Calculated properties

Zn₂SnSiO₆ (P2₁/c), germanium atom occupying a silicon lattice site, site fraction 1/4
functional: PBEsol
cell length a: 5.081 Å
lattice parameter b: 5.148 Å
unit-cell parameter c: 9.005 Å
average of the 6 shortest interatomic distances from the doping site: 1.895 Å
lattice volume change on a per-atom basis: 1.419 %

α-ThSi2-type LaSi2 (I41/amd)
functional: PBE
cell length a: 4.334 Å
unit-cell parameter c: 13.87 Å
experiment: a = 4.281, c = 13.75 Å (α-ThSi2 type)

LaSi₂NbO₈ (I-4m2)
functional: LDA
cell length a: 6.816 Å
unit-cell parameter c: 5.942 Å
ρ_calc: 5.004 g/cm^3
nearest-neighbor distance averaged over all atoms: 1.730 Å
average distance from Si to its 4 nearest neighbors: 1.633 Å

Cd₂SeTe (P3m1)
functional: LDA
cell length a: 4.395 Å
unit-cell parameter c: 7.203 Å
ρ_calc: 5.945 g/cm^3
nearest-neighbor distance averaged over all atoms: 2.651 Å
shortest interatomic contact: 2.604 Å

tetragonal KNbO₃, rubidium atom occupying a potassium lattice site, site fraction 1/8
functional: r2SCAN
cell length a: 3.979 Å
unit-cell parameter c: 4.128 Å
average of the 12 shortest interatomic distances from the doping site: 2.870 Å
lattice volume change on a per-atom basis: 0.686 %

phase III KNO₃
functional: r2SCAN
cell length a: 5.454 Å
unit-cell parameter c: 8.692 Å
ρ_calc: 2.249 g/cm^3
nearest-neighbor distance averaged over all atoms: 1.565 Å
shortest interatomic contact: 1.261 Å
experiment: a = 5.487, c = 9.156 Å (diffraction); KNO3 (Pnma): density = 2.109 g/cm³ (specific gravity)

MnP-type PdGe (Pnma), silicon atom occupying a germanium lattice site, site fraction 1/16
functional: PBEsol
cell length a: 5.763 Å
lattice parameter b: 3.514 Å
unit-cell parameter c: 6.223 Å
average of the 8 shortest interatomic distances from the doping site: 2.603 Å
lattice volume change on a per-atom basis: -0.485 %

CdS (I-4m2), Li substituting for Cd, under +2% of biaxial strain in the (001) plane, 1 in 16
functional: PBE
cell length a: 4.275 Å
unit-cell parameter c: 5.683 Å
average of the 4 shortest interatomic distances from the doping site: 2.484 Å
lattice volume change on a per-atom basis: -1.267 %

t-Te
functional: PBEsol
cell length a: 4.320 Å
unit-cell parameter c: 5.953 Å
ρ_calc: 6.607 g/cm^3
nearest-neighbor distance averaged over all atoms: 2.910 Å
shortest interatomic contact: 2.910 Å
experiment: a = 4.456, c = 5.927 Å (A8, 298 K), density = 6.24 g/cm³ (hexagonal-rhombohedral, metallic)

Pt₃S₂Se₄ (P3m1), antimony atom occupying a sulfur lattice site (site 2 of 2), site fraction 1/8
functional: PBE+D3(BJ)
cell length a: 3.726 Å
unit-cell parameter c: 14.39 Å
average of the 3 shortest interatomic distances from the doping site: 2.641 Å
lattice volume change on a per-atom basis: 1.818 %

CuI (R3m)
functional: PBEsol
cell length a: 4.196 Å
unit-cell parameter c: 41.29 Å

CaCdO₂ (P4/mmm), aluminum atom occupying a cadmium lattice site, +3.6% biaxial strain in the (001) plane, 1/8 doping
functional: PBE
cell length a: 3.521 Å
unit-cell parameter c: 4.615 Å
average of the 6 shortest interatomic distances from the doping site: 2.048 Å
lattice volume change on a per-atom basis: -1.130 %